First-principles data

## chalcopyrite CdSnAs2 (110), 4.3 Å thick film
PBE+D3 results
IP: 5.18 eV

## In5GaSe6, 2D form
PBEsol results
a-axis length: 3.951 Å
lattice parameter b: 20.55 Å
mean distance to the closest neighbouring atom: 2.591 Å
thickness excluding van der Waals radii: 5.429 Å
mean Se–neighbor distance (3 nearest neighbors): 2.613 Å

## Ruddlesden-Popper Ba2PbO4 in I4/mmm
optB88-vdW results
calculated Eg: 1.37 eV
measured: band gap 1.7 eV (tetragonal, powder)

## GeCrTe3, vanadium-on-Cr substitution in a sheet, V doping level: 25%
PBEsol results
work function φ: 5.01 eV

## CuPt-ordered Ga0.5Al0.5As (11-20), 12.0 Å thick film
HSE06@PBE results
electron affinity χ: 3.94 eV

## rock-salt BaSe in Fm-3m
PBE results
ΔEf: -2.06 eV per atom
measured: formation enthalpy -89 kcal/mol (298.15 K)

## Sc2O3 in R-3
MACE-MPA-0+D3(BJ) (machine-learned potential) results
ΔEf: -3.68 eV per atom
measured: Sc2O3 (C-type (bcc), Ia-3): formation enthalpy -1909 kJ/mol, or -3.957 eV/atom (298.15 K)

## ZnGeO3 in Cm
SevenNet-0 (machine-learned potential) results
ΔEf: -1.45 eV per atom

## TeSe (100) in C2, 22.0 Å thick film
PBE results
mean distance to the closest neighbouring atom: 2.580 Å
slab thickness between the outermost nuclei: 20.32 Å
minimum nearest-neighbour distance: 2.467 Å

## Hf2Sn2TeS3Se4 in P1
PBE results
remark: doubtful
hole conductivity effective mass (directional harmonic mean): 2.940 m_e

## SrCO3 in Pnma
SevenNet-l3i5 (machine-learned potential) results
volume: 14.9 Å³/atom
measured: volume 12.95 Å³/atom (diffraction)

## HfPd2 in I4/mmm, (110) surface, 7.3 Å film
PBE results
surface energy per unit area: 1.46 J/m²